Tl3PaPu2S6 (space group C2/m) / r²SCAN+rVV10 / magnetic moment: 0.00 μB/atom
La2PtZn3Ge4 (space group P-4m2, No. 115) / DFT (r2SCAN) / electrons per atom (filled shells, Zn 3d): 9.9 / band centre from the Fermi level (filled shells, Zn 3d): -7.99 eV / electrons per atom (filled shells, Ge 4s): 1.5 / band centre from the Fermi level (filled shells, Ge 4s): -8.91 eV / electrons per atom (filled shells, Ge 4p): 3.2 / band centre from the Fermi level (filled shells, Ge 4p): -3.37 eV
CaB12 (space group Fm-3m) / DFT (r2SCAN) / formation energy: -0.14 eV/atom
K3UV2Se6 (space group C2/m, No. 12) / hybrid DFT (HSE06) / calculated band gap: 1.34 eV
CuZnCl4 (space group P-1, No. 2) / hybrid DFT (HSE06) / calculated band gap: 2.95 eV
BaCaPBr (space group R3m) / r²SCAN+rVV10 / mean Bader charge (Ba): 1.34 e / mean Bader charge (Ca): 1.48 e / mean Bader charge (P): -1.96 e / mean Bader charge (Br): -0.87 e
BaBi2Al4O12 (space group I4/m, No. 87) / hybrid DFT (HSE06) / calculated band gap: 3.34 eV
SrMg11Rh (space group C2/m, No. 12) / DFT (r2SCAN) (remark: metallic, and in good metals electrons carry most of the heat) / bulk over shear modulus: 2.10 / longitudinal sound speed: 5.18 km/s / transverse sound speed: 2.80 km/s / mean sound speed: 3.12 km/s / Debye temperature: 326 K / minimum lattice thermal conductivity: 0.74 W/(m K)
K2YNpSe4 (space group P2/m, No. 10) / r²SCAN+rVV10 / sizes of spin moments (with spin-orbit coupling, Np): 3.58 μB / net spin moment (with spin-orbit coupling): 3.87 μB per formula unit
InSbTe2 (space group P21/m) / r²SCAN+rVV10 / quadrupole coupling size (Sb): 109 MHz / highest NQR line (Sb): 32.7 MHz
KCoS2 (space group P-3m1, No. 164) / r²SCAN shifted to the HSE06 gap / refractive index at 589 nm (across c): 3.25 / refractive index at 589 nm (along c): 2.54
V2RuPt2 (space group C2/m) / DFT (r2SCAN) / plasma frequency: 3.07 eV / rms Fermi velocity: 2.68 ×10⁵ m/s / resistivity times mean free path: 16.0 ×10⁻¹⁶ Ω m² / lowest plasma frequency: 2.35 eV / highest plasma frequency: 3.43 eV / resistivity times mean free path along best axis: 12.6 ×10⁻¹⁶ Ω m²
Sc6Co5Cu (space group Immm, No. 71) / DFT (r2SCAN) / volume: 15.9 Å³/atom
2H-TaTe2 (space group P63/mmc) / r²SCAN+rVV10 / volume: 27.6 Å³/atom [observed: TaTe2 (C2/m): volume = 26.32 Å³/atom (diffraction)]
PrPtGa (space group Pnma, No. 62) / DFT (r2SCAN) / shear modulus: 28.4 GPa / Young's modulus: 78.4 GPa / Poisson ratio: 0.38 / density: 10.6 g/cm³ / hydrostatic bulk modulus: 105 GPa / universal anisotropy index: 0.60
BaH2S8 (space group P-1) / r²SCAN+rVV10 / hole mass (at 3° from [1−10]): 0.70 m_e / hole mass (at 16° from [110]): 2.3 m_e / hole mass (at 4° from c): 3.5 m_e